With PBEsol, we obtain for a 2D sheet of GeBi2Te4 (with +1% equibiaxial strain applied in the sheet plane) (remark: doubtful) a conduction band minimum below the vacuum level of 4.98 eV. Calculations on an In_Al^{0} center in monoclinic indium gallium aluminum phosphide (InGa2AlP4) (space group Cm) (32-atom host supercell, chemical potentials taken from the elemental phases) with MACE-MPA-0 (machine-learned potential) yield an energy of formation of 0.94 eV. With r²SCAN, we obtain for a (110)-oriented half-Heusler TaFeSb surface (6.3-Å-thick slab) (remark: doubtful) an electron work function of 4.15 eV. With SevenNet-l3i5 (machine-learned potential), we obtain for a 2D sheet of ZrSnSTe2Se a mixing enthalpy ΔH_mix with respect to ZrSnSSe3 and ZrSnSTe3 in the same 2D structure of 17.87 meV/atom. Calculations on trigonal InGa3As2Sb2 (space group P3m1) with PBE yield an enthalpy of formation of -0.16 eV/atom. With PBEsol, we obtain for an As_S center in rhombohedral zinc sulfide (space group R3m) (doped at 1 in 16, biaxially strained by -1% in the (111) plane) a unit-cell parameter a of 3.748 Å, a cell length c of 9.392 Å, a mean distance between the dopant and its 4 nearest neighbours of 2.360 Å and a relative variation of the volume per atom of 0.587 %. With r²SCAN+SOC, we obtain for monoclinic AuAlSb4O12 (space group P2/m) a density of electronic states g(E) within roughly 0.4 eV on either side of the Fermi level of 0.098 states/eV per atom. When Al0.4Ga0.6Sb (alloy, F-43m) is measured, the band gap is 1.16 eV (300 K, cast ingot, p-type 8.6e17 to 2.8e18 cm-3, optical). Calculations on the (11-20) surface of Ga3Al2Sb5 (space group R3m) (4.4 Å film) with PBE yield a calculated energy band gap of 1.11 eV. Calculations on a V_N^{0} center (next to 1 Al, 1 Mo and 4 W) in monoclinic tungsten aluminum molybdenum nitride (W3AlMo2N6) (space group Cm) (cell size N_atoms = 36) with r²SCAN yield a density of electronic states g(E) within roughly 0.4 eV on either side of the Fermi level of 0.324 states/eV per atom. With PBEsol, we obtain for a Ge_Al center in wurtzite aluminum nitride (space group P6_3mc) (site fraction 1/18) a unit-cell parameter a of 3.126 Å, a cell length c of 5.021 Å, a mean distance between the dopant and its 4 nearest neighbours of 2.004 Å and a relative variation of the volume per atom of 1.587 %. With EAM (force field), we obtain for the (10-11) surface of PtNi2 (space group P-3m1) (4.3 Å film) a γ_surf of 2.41 J/m2. With PBE+D3(BJ), we obtain for hexagonal Al2SSe (space group P-6m2) a harmonic mean of the directional hole effective masses of 0.509 m₀, a VRH shear modulus G of 19.70 GPa, a VRH Young's modulus of 49.29 GPa, an elastic stiffness coefficient c11 of 101.5 GPa, an elastic stiffness coefficient c12 of 27.23 GPa and an elastic stiffness coefficient c13 of 10.01 GPa. With LDA, we obtain for a sheet of ZrSnSe4 (space group P2/m) (1 layer) an enthalpy of formation of -0.73 eV/atom. With PBE+D3, we obtain for the (111) surface of Cu (space group Fm-3m) (8.4 Å film) a density of electronic states g(E) within roughly 0.2 eV on either side of the Fermi level of 0.335 states/eV per atom. Experimentally, bulk SnO2 (P42/mnm) has a band gap of 3.6 eV (bulk). With HSE06@PBE, we obtain for the (0001) surface of SnO2 (space group P3221) (8.5 Å film) a calculated smallest direct gap of 3.366 eV. With PBEsol, we obtain for the (001) surface of tetragonal copper titanium sulfide (Cu4TiS4) (space group I-42m) (20.9-Å-thick slab) a mean distance to the closest neighbouring atom of 2.286 Å, a film thickness t from the outermost nuclear positions of 18.51 Å and a shortest interatomic distance of 2.265 Å. Experiment gives NbN (phase not stated) a work function of 3.92 eV. With r²SCAN, we obtain for the (11-20) surface of delta′-NbN (space group P63/mmc) (7.5 Å film) an electron work function of 3.89 eV. Calculations on trigonal Ga3AlAs2Bi2 (space group P3m1) with PBE yield a unit-cell parameter a of 4.293 Å and a cell length c of 14.20 Å. Calculations on the (11-20) surface of trigonal rubidium platinum palladium carbide (Rb4PtPdC4) (space group P-3m1) (10.7-Å-thick slab) with revPBE yield a conduction band minimum below the vacuum level of 0.41 eV. With revPBE, we obtain for a Sb_Ge center (next to 1 Mo, 5 Si and 4 W) in monoclinic W2MoGe2Si4 (space group Cm) (site fraction 1/6) a density of electronic states g(E) within roughly 0.4 eV on either side of the Fermi level of 0.198 states/eV per atom. With PBE, we obtain for the (110) surface of orthorhombic lead tin sulfide (PbSnS2) (space group Pmc2_1) (5.9-Å-thick slab) a γ_surf of 0.12 J/m2. With rev-vdW-DF2, we obtain for a sheet of Sb3GaSeS3Te2 (space group Cm) (1 layer) a conduction-band effective mass of 0.21 m₀. As measured, Ga2O3 (C2/m) has a = 12.219, b = 3.04, c = 5.805 Å (monoclinic beta, ceramic, powder XRD, on the paper's own axes) and a density of 5.88 g/cm³ (β, X-ray density). With PBEsol, we obtain for beta-gallium oxide (space group C2/m) a unit-cell parameter a of 12.26 Å, a unit cell dimension b of 3.046 Å, a cell length c of 5.808 Å, a density of 5.907 g/cm3, a mean distance to the closest neighbouring atom of 1.866 Å and a conventional unit-cell parameter β of 103.7 degrees. Calculations on a Cu_Al^{0} center (next to 5 Al and 6 Cu) in η2-AlCu (Al-rich case, periodic cell with 30 atoms) with SevenNet-0 (machine-learned potential) yield an energy of formation of 0.77 eV. Calculations on Hf substituting for W in W2Mo3N5 (space group P-6m2) (25% Hf) with PBEsol yield a unit-cell parameter a of 2.866 Å, a cell length c of 14.25 Å, a mean distance between the dopant and its 6 nearest neighbours of 2.284 Å and a relative variation of the volume per atom of 1.332 %. In the lab, GeS (Pnma) shows an electron affinity of 4.11 eV (photoemission ionisation energy minus band gap). Calculations on a 2D sheet of orthorhombic germanium monosulfide (space group Pnma) (1L) with LDA yield a conduction band minimum below the vacuum level of 3.64 eV. Calculations on CaCN2 (space group C2/m) (under -0.5% of biaxial strain in the (0001) plane) with WC yield a calculated maximum bandgap in the neighbourhood of the Fermi energy of 3.758 eV and a calculated HOMO-LUMO gap of 3.758 eV. Calculations on the (10-10) surface of CoNi2Al3 (space group P-3m1) (14.0 Å film) with PBE yield a density of electronic states g(E) within roughly 0.2 eV on either side of the Fermi level of 0.613 states/eV per atom. With PET-OMat-S (machine-learned potential), we obtain for a Sc_i^{0} center in half-Heusler ScNiSb (24-atom host supercell, chemical potentials taken from the elemental phases) an energy of formation of 2.19 eV. Calculations on a 2D sheet of tantalum tungsten molybdenum selenide (TaWMo2Se8) with PET-OMat-S (machine-learned potential) yield a mixing enthalpy ΔH_mix with respect to TaMoSe4 and WMoSe4 in the same 2D structure of -8.645 meV/atom. Calculations on a 2D sheet of Cr2I2ClBr3 with LDA (remark: doubtful) yield a conduction-band effective mass of 2.31 m₀. With PBE, we obtain for the (100) surface of tetragonal lanthanum rhodium arsenide (LaRh2As2) (space group P4/nmm) (8.7-Å-thick slab) an electron work function of 3.94 eV.